revTPSS gives SnZrGe2O8 in P-42m a computed band gap E$_g$ of 1.38 eV.
r²SCAN predicts that MgHg3S4 in R3m (+1% uniaxial strain along [1-100]) has a computed band gap E$_g$ of 0.32 eV.
HSE predicts that Ca2TiO4 in I4/mmm has a computed band gap E$_g$ of 3.43 eV.
HSE06+D3 predicts that rhombohedral COS (carbon oxysulfide) in R3m (P = 0.5 GPa) has a computed band gap E$_g$ of 6.05 eV.
GGA-PBEsol gives cubic GaCr in Fd$\bar{3}$m a computed band gap E$_g$ of 0.00 eV.
GGA-PBEsol predicts that tetragonal AlCu$_2$AgTe$_4$ in I$\bar{4}$2m has a computed band gap E$_g$ of 0.00 eV.
SCAN predicts that double perovskite BiLuBa$_2$O$_6$ has a computed band gap E$_g$ of 2.15 eV.
HSE predicts that monoclinic Pd$_8$TeSe in C2 (+2% biaxial strain parallel to (001), zero out-of-plane strain) has a computed band gap E$_g$ of 0.00 eV.
HSE predicts that ZrTiPd2 in P4/mmm has a computed band gap E$_g$ of 0.00 eV.
HSE gives MoN in F-43m a computed band gap E$_g$ of 0.00 eV. In the lab, MoN (phase not stated) shows a band gap of 0 eV (a metal, no gap).
HSE06+D3 gives 2H-tin(IV) sulfide (shear strain of +2.4% between the [1$\bar{1}$00] and [11$\bar{2}$0] directions) a computed band gap E$_g$ of 2.31 eV. Experiment gives unstrained SnS2 (P-3m1) a band gap of 2.29 eV (300 K, piezoreflectance).
rMS-RPBEl gives FeAl5 in P-62m (no spin) a computed band gap E$_g$ of 0.00 eV.
HSE predicts that rhombohedral Ga$_2$Al$_5$P$_4$Bi$_3$ in R3m has a computed band gap E$_g$ of 0.00 eV.
HSE gives cubic FeMo$_3$ in Pm$\bar{3}$n a computed band gap E$_g$ of 0.00 eV.
MS-PBEl gives orthorhombic AlCoV$_2$ in Immm a computed band gap E$_g$ of 0.00 eV.
r²SCAN gives TaPt3 in Pm-3m (-2% biaxial strain in the (110) plane) a computed band gap E$_g$ of 0.00 eV.
HSE predicts that trigonal Zn$_7$PbO$_8$ in P3m1 has a computed band gap E$_g$ of 2.41 eV.
HSE predicts that Pt2Al3 in P-3m1 (+2.4% uniaxial strain along [0001], other dimensions held) has a computed band gap E$_g$ of 0.00 eV.
HSE03 predicts that tetragonal Hf$_3$Ge$_2$ in P4/mbm (P = 5 GPa) has a computed band gap E$_g$ of 0.00 eV. In the lab, Hf3Ge2 (P4/mbm) at ambient pressure shows a band gap of 0 eV (metallic, no gap).
HSE predicts that tetragonal SnCuPd$_2$ in P4/mmm (P = 2 GPa) has a computed band gap E$_g$ of 0.00 eV.
HSE gives orthorhombic SiTe (silicon monotelluride) in Cmc2$_1$ (uniaxial [001] strain of +0.75%) a computed band gap E$_g$ of 0.80 eV. Experimentally, unstrained SiTe (amorphous) has an optical gap of 1.24 eV (mobility edge to mobility edge transition, pump-probe reflectivity).
DD-RSH-CAM predicts that CuAu-ordered copper gallium disulfide in P$\bar{4}$m2 has a computed band gap E$_g$ of 2.11 eV. Experimentally, CuGaS2 (chalcopyrite, I-42d) has a band gap of 2.5 eV (298 K, direct).
HSEsol gives BaSrTi2O6 in Cm a computed band gap E$_g$ of 3.41 eV. Experiment gives Ba0.5Sr0.5TiO3 (alloy, Pm-3m) an optical gap of 3.2 eV (film, spin-coated at 8000 rpm on Si, annealed at 850 C, Tauc plot from reflectance).
AM05 gives hexagonal Al$_3$CuLiNiY$_3$ in P$\bar{6}$2c (+2.4% biaxial strain parallel to (0001), zero out-of-plane strain) a computed band gap E$_g$ of 0.00 eV.
LDA predicts that cubic GaCoCrRu in F$\bar{4}$3m has a computed band gap E$_g$ of 0.00 eV.
mBJ gives Cu2MgSiTe3S in Pc a computed band gap E$_g$ of 1.26 eV.
DD-PBE0 predicts that triclinic AlSH in P1 has a computed band gap E$_g$ of 3.35 eV.
HSE gives orthorhombic In$_2$Rh in Pnma a computed band gap E$_g$ of 0.00 eV.
evGW@r2SCAN gives palmierite-type barium orthovanadate (+2% biaxial strain parallel to (0001), zero out-of-plane strain) a computed band gap E$_g$ of 7.19 eV. Experimentally, unstrained Ba3V2O8 (R-3m) has a band gap of 3.8 eV (powder, diffuse reflectance).
HSE predicts that tetragonal Al$_3$CoRh$_2$ in P4/mmm has a computed band gap E$_g$ of 0.00 eV.
r2SCAN-L predicts that monoclinic Mo$_5$Ta$_2$ in C2/m has a computed band gap E$_g$ of 0.00 eV.
HSE gives monoclinic Ti$_2$KCsO$_{12}$I$_2$ in C2 (biaxially strained by +2.4% in the (001) plane) a computed band gap E$_g$ of 3.73 eV.